Computed values

| formula | symmetry | system | theory | atomic volume [Å³/atom] | observed |
|---|---|---|---|---|---|
| BaTiSe3 | P4mm | - | SOGGA | 24.6 | - |
| tetragonal PbHgSe₂ | P4/mmm, No. 123 | - | DFT (r2SCAN) | 27.0 | - |
| triclinic H₃Se₂ | P1, No. 1 | - | HSE06+D3(BJ) | 16.6 | - |
| triclinic SnCdGe₂As₄ | P1, No. 1 | - | PET-OMat-S (machine-learned potential) | 26.8 | - |
| monoclinic PtCu₂ | C2/m, No. 12 | P = 16 GPa | EAM (force field) | 11.2 | - |
| YCr2Si2 | I4/mmm | -2% biaxial strain in the (001) plane | PET-OMat-S (machine-learned potential) | 15.7 | - |
| monoclinic C₂₂H₁₈N₄O₆S₂ | P2₁/c, No. 14 | - | MACE-MPA-0+D3(BJ) (machine-learned potential) | 10.5 | volume = 9.99 Å³/atom (123 K, diffraction) |
| triclinic C₁₀H₈Br₂Cl₂N₂Pt | P-1, No. 2 | P = 4 GPa | PET-MAD-S 1.6+D3(BJ) (machine-learned potential) | 10.8 | C10H8Br2Cl2N2Pt (P-1) at ambient pressure: volume = 13.07 Å³/atom (150 K, diffraction) |
| SrCaB4C4 | I422 | - | hybrid DFT (HSE06) | 11.3 | - |
| monoclinic Cs₃K₃H₄F₂ | C2, No. 5 | - | DFT (PBEsol) | 25.0 | - |
| B2 AgCd | - | biaxially strained by +2.25% in the (001) plane | DFT (PBEsol) | 18.1 | unstrained AgCd (Pm-3m): volume = 18.46 Å³/atom (diffraction) |
| triclinic RuCo₃NiAg₃ | P1, No. 1 | P1 ordering, 53% unlike pairs | MACE-MPA-0 (machine-learned potential) | 14.0 | - |
| CdHgSSe | Pmm2 | - | SevenNet-l3i5 (machine-learned potential) | 28.5 | - |
| triclinic Y₂SnTe₄ | P1, No. 1 | P1 configuration | DFT (r2SCAN) | 35.5 | - |
| orthorhombic Pt₆InGe | Fmmm, No. 69 | - | DFT (PBEsol) | 15.6 | - |
| orthorhombic In₂GaAs₃ | Immm, No. 71 | - | PET-MAD-S 1.6 (machine-learned potential) | 21.6 | - |